Calculated properties

DFT-PBEsol run on VCrGaC (space group P-3m1, No. 164) finished: V/N = 11.1 Å3/atom
DFT-HSE06 run on CeCu2Pb2 (space group I4/mmm) finished: V/N = 23.2 Å3/atom
DFT-r2SCAN run on Sr3TiAl2O9 (space group P-3m1), +1% uniaxial strain along [0001] finished: V/N = 11.4 Å3/atom
r²SCAN+rVV10 run on C10O10Re2 (space group C2/c, No. 15) finished: V/N = 15.4 Å3/atom
rev-vdW-DF2 run on Zr3SnSe6Te2 (space group P1, No. 1), external pressure of 3 GPa finished: V/N = 25.6 Å3/atom
vdW-DF2 run on ordered Ta0.5Nb0.5N (space group Imm2, No. 44) finished: V/N = 11.6 Å3/atom
DFT-r2SCAN run on TaP (space group I41md), -2% uniaxial strain along [001] finished: V/N = 15.6 Å3/atom
vdW-DF2 run on Hg2CdSTe2 (space group I-4m2, No. 119) finished: V/N = 34.6 Å3/atom
N12 run on SnGe2C3Si2 (space group P1, No. 1), biaxially strained by +2.4% in the (001) plane finished: V/N = 14.3 Å3/atom
DFT-PBEsol run on TiNbPd8 (space group P4/m), at 4 GPa finished: V/N = 14.5 Å3/atom
PET-MAD-S 1.6 (machine-learned potential) run on Na4SrCS (space group P-6m2, No. 187) finished: V/N = 23.3 Å3/atom
PBEsol+U run on ordered CaHf0.5Ti0.5O3 (space group I4/m, No. 87) finished: V/N = 12.1 Å3/atom
MACE-MPA-0 (machine-learned potential) run on NbS2 (space group I41/a, No. 88) (remark: doubtful: it relaxed to a cell whose proportions differ from the given one's by over 8%) finished: V/N = 20.5 Å3/atom
optPBE-vdW run on Zr4S2Se5Te (space group P3m1) finished: V/N = 26.5 Å3/atom
PET-OMAD-S (machine-learned potential) run on Si3Ge7 (space group I-4m2) finished: V/N = 21.8 Å3/atom
DFT-PBEsol run on Fe5Ni6Al (space group Immm, No. 71), uniaxial strain ε = +1.5% along [001] finished: V/N = 10.9 Å3/atom
DFT-r2SCAN run on K2HfClBr5 (space group I4mm) finished: V/N = 32.4 Å3/atom
DFT-r2SCAN run on Zn2SeO (space group P-4m2) finished: V/N = 16.4 Å3/atom
DFT-r2SCAN run on ordered LiGaS1.5Te0.5 (space group C2, No. 5) finished: V/N = 22.2 Å3/atom
DFT-HSE06 run on MgZn2SSe2 (space group Imm2, No. 44) finished: V/N = 23.0 Å3/atom
DFT (LDA) run on MoNi7 (space group Fm-3m, No. 225) (remark: doubtful) finished: V/N = 10.6 Å3/atom
DFT-r2SCAN run on CsMnBr3 (space group P63/mmc, No. 194), biaxially strained by -2% in the (0001) plane (remark: not the ground state) finished: V/N = 32.2 Å3/atom [lab value: unstrained CsMnBr3 (P63/mmc): volume = 32.76 Å³/atom (diffraction)]
DFT-HSE06 run on ordered PtSn0.5Ge0.5Se (space group P21, No. 4), biaxially strained by -4.5% in the (001) plane finished: V/N = 18.3 Å3/atom
DFT-r2SCAN run on ZrScC4 (space group P6/mmm, No. 191) finished: V/N = 8.8 Å3/atom
AM05 run on BaSnO3 (space group R-3) finished: V/N = 16.5 Å3/atom [lab value: BaSnO3 (Pm-3m): volume = 13.87 Å³/atom (diffraction)]
HSE12s run on La4SbTe3 (space group Cmmm) finished: V/N = 34.1 Å3/atom
DFT-PBEsol run on Ti2SiMoC4 (space group P3m1), -2% biaxial strain in the (0001) plane finished: V/N = 11.8 Å3/atom
SevenNet-l3i5 (machine-learned potential) run on Fe3NiSi4 (space group R3, No. 146), external pressure of 5 GPa finished: V/N = 10.9 Å3/atom
WC run on AuAlS2 (space group P42/m) (remark: doubtful: it relaxed to a cell whose proportions differ from the given one's by over 8%) finished: V/N = 23.6 Å3/atom
HSEsol run on Sb3Te4 (space group P63/m, No. 176) finished: V/N = 32.1 Å3/atom
DFT-r2SCAN run on Na4Al3Ge (space group Pmm2, No. 25) finished: V/N = 22.8 Å3/atom
DFT-HSE06 run on SrPdPO6 (space group P312) finished: V/N = 12.3 Å3/atom